Simulation summary

delafossite LaCuO2 [R-3m], Eu substituting for La, 1 in 8 / HSE06 (remark: doubtful) / calculated largest eigenvalue gap in the neighborhood of the Fermi level: 2.392 eV
Cd4S6SeZn3 [C2], far configuration / HISS / calculated largest eigenvalue gap in the neighborhood of the Fermi level: 2.695 eV / calculated occupied-unoccupied gap: 2.695 eV
cubic BaF2 [Fm-3m], Ca substituting for Ba, 1 in 8 / HSE06 / calculated largest eigenvalue gap in the neighborhood of the Fermi level: 8.290 eV / calculated occupied-unoccupied gap: 8.290 eV [experiment: undoped BaF2 (Fm-3m): band gap = 10.6 eV (probably a direct gap, at 298 K, by two-photon absorption)]
KNa2O3PS [Cm] / HSE06 / calculated largest eigenvalue gap in the neighborhood of the Fermi level: 5.430 eV / calculated occupied-unoccupied gap: 5.430 eV
AlGaIn2P4 [Amm2], Si on the P site (next to 2 Ga and 2 In), 1-in-24 replacement / HSE06 / calculated largest eigenvalue gap in the neighborhood of the Fermi level: 1.750 eV / calculated occupied-unoccupied gap: 0.000 eV [experiment: undoped Al0.25Ga0.25In0.5P (alloy, F-43m): band gap = 2.25 eV (disordered alloy, at direct-indirect crossover composition)]
Mo3S2Se6W [Pm], vanadium on the Mo site (site 2 of 3), 1-in-6 replacement / M06-SX (remark: doubtful: the k-mesh, or the interpolation on it, may be too coarse) / calculated largest eigenvalue gap in the neighborhood of the Fermi level: 0.995 eV / net spin magnetization integrated over the cell: 0.500 Bohr magnetons / highest spin moment of any atom: 0.766 Bohr magnetons
Al2BeN4Si [I-42m], Pb on the Al site, 1-in-16 replacement / LDA / calculated largest eigenvalue gap in the neighborhood of the Fermi level: 2.792 eV / calculated occupied-unoccupied gap: 0.117 eV
InLiO7P2 [P21], neutral O-site vacancy (site 2 of 7), periodic cell with 44 atoms / r2SCAN / calculated largest eigenvalue gap in the neighborhood of the Fermi level: 4.398 eV / calculated occupied-unoccupied gap: 4.398 eV